DFT results

compound; symmetry; functional; result; experiment
SrZnSb2; I4/mmm; r2SCAN+rVV10; interband ε_2 averaged over 800–2500 nm 8.4; -
Lu3Pd5; Cmcm; r2SCAN meta-GGA; formation energy -0.97 eV/atom; -
tetragonal Ba2MnO3F; P4/nmm, #129; r2SCAN+U; "magnetization 0.42 T; Fermi-level spin polarization 100 %"; -
Fr3NbF7; Cm; HSE06 hybrid DFT; calculated VBM–CBM gap 2.18 eV; -
monoclinic Sc2RhGe; P21/m, #11; r2SCAN meta-GGA; "first-neighbor distance r(Sc–Rh) 2.70 angstrom; first-neighbor distance r(Rh–Ge) 2.73 angstrom"; -
orthorhombic BaCuAl2; Cmcm, #63; r2SCAN meta-GGA; "Ba 5d partial density of states at the Fermi level per eV per Ba atom 0.66; Cu 3d partial density of states at the Fermi level per eV per Cu atom 0.096; Al 3p partial density of states at the Fermi level per eV per Al atom 0.44"; -
monoclinic MnPO4; C2/c, #15; r2SCAN+U; bulk modulus B 90 GPa; -
FePd3; I4/mmm; r2SCAN meta-GGA; "modulus of rigidity 67.8 GPa; Young's modulus 181 GPa; Poisson's ratio (μ) 0.34; density ρ 10.8 g/cm³; B 186 GPa; universal anisotropic index 1.1"; FePd3 (atomically ordered cubic (Cu3Au type), Pm-3m): bulk modulus 183 GPa (high-pressure powder neutron diffraction)
triclinic C15H10O2; P-1, #2; r2SCAN+rVV10 shifted to the HSE06 gap; "index of refraction at 589 nm for light polarized 40° from the c-axis 1.60; n(589 nm) at 31° from the a axis 2.03; index of refraction at 589 nm for light polarized 54° from the c-axis 2.35"; -
trigonal RbAgZrBr6; P-31c, #163; r2SCAN+rVV10; CBM effective mass 3.20 mₑ; -
triclinic La5MgRe3O16; P-1, #2; r2SCAN meta-GGA; formation energy -2.92 eV/atom; -
CaEu(OH)2Cl2; P3m1; r2SCAN meta-GGA; "conduction-band effective mass parallel to the ab plane 0.42 mₑ; conduction-band effective mass along c 0.44 mₑ"; -